Ti3Ir2Cu [P-3m1] was studied in BLYP, where its DOS near E_F (about ±0.2 eV) equals 0.906 states/eV per atom. Ti6Ga2N [Fm-3m] was studied in r2SCAN, where its DOS near E_F (about ±0.2 eV) equals 1.258 states/eV per atom. In experiments on TiC (Fm-3m), the shear modulus is 178 GPa (ceramic, 96% dense, pulse-echo ultrasonic), the Young's modulus is 460 GPa (cubic, ceramic, approximate), the C11 is 500 GPa, the C12 is 110 GPa (single crystal) and the C44 is 175 GPa (cubic, single crystal, 298 K). rock-salt titanium monocarbide was studied in PBEsol, where its DOS near E_F (about ±0.2 eV) equals 0.149 states/eV per atom, its Voigt–Reuss–Hill shear modulus equals 190.2 GPa, its Young's modulus (Voigt–Reuss–Hill average) equals 461.1 GPa, its elastic modulus C11 equals 556.4 GPa, its elastic modulus C12 equals 121.8 GPa and its elastic modulus C44 equals 174.1 GPa. TaAgCu [P4/nmm, No. 129] (uniaxial strain ε = -0.5% along [100]) was studied in r2SCAN, where its DOS near E_F (about ±0.2 eV) equals 0.390 states/eV per atom, its ΔE vs. the undeformed cell equals 0.245 meV atom⁻¹ and its tension-positive uniaxial stress equals -1.054 GPa. Within WC, AgAuSn [F-43m, No. 216] is found to have a DOS near E_F (about ±0.2 eV) of 0.371 states/eV per atom and a mean magnitude of the group velocity on the Fermi surface of 11.07 10⁵ m/s. Within PBEsol, ordered WSi1.5Ge0.5 [Amm2, No. 38] (uniaxial strain ε = -2.4% along [100]) is found to have a DOS near E_F (about ±0.2 eV) of 0.126 states/eV per atom, a ΔE vs. the undeformed cell of 11.97 meV atom⁻¹ and a tension-positive uniaxial stress of -11.63 GPa. Cu2HgPbSe2Te2 [C2, No. 5] (uniaxial strain ∥ [001]: -3%, transverse dimensions constant) was studied in PBEsol, where its DOS near E_F (about ±0.2 eV) equals 0.245 states/eV per atom, its ΔE vs. the undeformed cell equals 5.411 meV atom⁻¹ and its tension-positive uniaxial stress equals -2.068 GPa. Within HSE06, FeCo2PtN [P4/mmm, No. 123] (+2% (001) biaxial strain, out-of-plane dimension fixed) is found to have a DOS near E_F (about ±0.2 eV) of 0.194 states/eV per atom, a spin polarization near the Fermi level of -54.02 % and a highest spin moment of any atom of 3.298 μB. Fe2GaSi [P4/mmm, No. 123] was studied in r2SCAN, where its DOS near E_F (about ±0.2 eV) equals 0.771 states/eV per atom, its mean magnitude of the group velocity on the Fermi surface equals 2.850 10⁵ m/s, its spin polarization near the Fermi level equals -30.02 % and its highest spin moment of any atom equals 0.114 μB. Within SCAN+rVV10, AgCu4In3 [P3m1, No. 156] (remark: doubtful) is found to have a DOS near E_F (about ±0.2 eV) of 0.311 states/eV per atom. Within rev-vdW-DF2, Ge3S2Te4 [P3m1] (at 1 GPa) is found to have a DOS near E_F (about ±0.2 eV) of 0.682 states/eV per atom. SrIrGe3 [I4mm, No. 107] (uniaxial strain ε = +1.5% along [110]) was studied in rev-vdW-DF2, where its DOS near E_F (about ±0.2 eV) equals 0.337 states/eV per atom. Within r2SCAN, CsRbLaRuO6 [F-43m] is found to have a DOS near E_F (about ±0.2 eV) of 0.587 states/eV per atom. Within r2SCAN+SOC, Rh4Zn3As [I4/mmm, No. 139] is found to have a DOS near E_F (about ±0.2 eV) of 0.240 states/eV per atom. Within PBEsol, CoMnNi4 [Pm, No. 6] is found to have a DOS near E_F (about ±0.2 eV) of 1.306 states/eV per atom, a spin polarization near the Fermi level of -33.88 % and a highest spin moment of any atom of 2.597 μB. Within r2SCAN+SOC, Mn2SnGe [I4mm] is found to have a DOS near E_F (about ±0.2 eV) of 0.607 states/eV per atom and a mean magnitude of the group velocity on the Fermi surface of 1.269 10⁵ m/s.